First-principles data

Compound, Symmetry, Case, Functional, Remark, Result, expt.
ZnAlAsO, Pca21, -, AK13, -, one-third of the trace of the high-frequency dielectric tensor 6.445; long-wavelength refractive index n_∞ averaged over polarisation directions 2.539, -
K2HgBr2Cl2, C2/m, -, GGA-PBEsol, -, one-third of the trace of the high-frequency dielectric tensor 3.435; long-wavelength refractive index n_∞ averaged over polarisation directions 1.853, -
Sr2SnS3, C2/c, -, AK13, -, one-third of the trace of the high-frequency dielectric tensor 5.347; long-wavelength refractive index n_∞ averaged over polarisation directions 2.312, -
NaLiBeS2, Ima2, -, r²SCAN, -, one-third of the trace of the high-frequency dielectric tensor 3.967; long-wavelength refractive index n_∞ averaged over polarisation directions 1.992, -
Ba2SrAs2O8, R-3m, -, r2SCAN+D3(BJ), -, one-third of the trace of the high-frequency dielectric tensor 3.250; long-wavelength refractive index n_∞ averaged over polarisation directions 1.803; Δn (n_e − n_o) 0.026, -
BaCa2I5Br, Cm, -, GGA-PBEsol, -, one-third of the trace of the high-frequency dielectric tensor 3.687; long-wavelength refractive index n_∞ averaged over polarisation directions 1.920, -
Na2Ca2AsP, P-4m2, -, LDA, -, one-third of the trace of the high-frequency dielectric tensor 6.378; long-wavelength refractive index n_∞ averaged over polarisation directions 2.526; Δn (n_e − n_o) 0.001, -
BeAl2SiN4, I-42m, -, AM05, -, one-third of the trace of the high-frequency dielectric tensor 4.594; long-wavelength refractive index n_∞ averaged over polarisation directions 2.143; Δn (n_e − n_o) -0.001, -
Ba2HfS4, I4/mmm, -0.75% biaxial strain in the (001) plane, HLE16, doubtful, one-third of the trace of the high-frequency dielectric tensor 5.760; long-wavelength refractive index n_∞ averaged over polarisation directions 2.400, -
CdZn3SeTe3, R3m, at 2 GPa, GGA-PBEsol, doubtful, one-third of the trace of the high-frequency dielectric tensor 8.676; long-wavelength refractive index n_∞ averaged over polarisation directions 2.946, -
SnS2, Fd-3m, +5.4% shear strain between [001] and [110], LDA, doubtful, one-third of the trace of the high-frequency dielectric tensor 7.247; long-wavelength refractive index n_∞ averaged over polarisation directions 2.692, "unstrained SnS2 (P-3m1): electronic permittivity = 7.6 (in the basal plane), refractive index = 2.16 (at 589 nm, least principal value)"
LaGaOSe2, Pbcm, -, r²SCAN, -, one-third of the trace of the high-frequency dielectric tensor 7.301; long-wavelength refractive index n_∞ averaged over polarisation directions 2.702, -
Sr2CaSnTe3Se, Pm, -, r²SCAN, -, one-third of the trace of the high-frequency dielectric tensor 7.249; long-wavelength refractive index n_∞ averaged over polarisation directions 2.692, -
Rb2InH5, I4mm, -, LDA, doubtful, one-third of the trace of the high-frequency dielectric tensor 3.245; long-wavelength refractive index n_∞ averaged over polarisation directions 1.801, -
Mg3Zn3GeO8, C2/m, -, SOGGA, -, one-third of the trace of the high-frequency dielectric tensor 3.896; long-wavelength refractive index n_∞ averaged over polarisation directions 1.974, -
CsK3Au2Sb2, Pm, on the lattice of CsK3Au2As2, r2SCAN+D3(BJ)-ATM, doubtful, one-third of the trace of the high-frequency dielectric tensor 7.253; long-wavelength refractive index n_∞ averaged over polarisation directions 2.693, -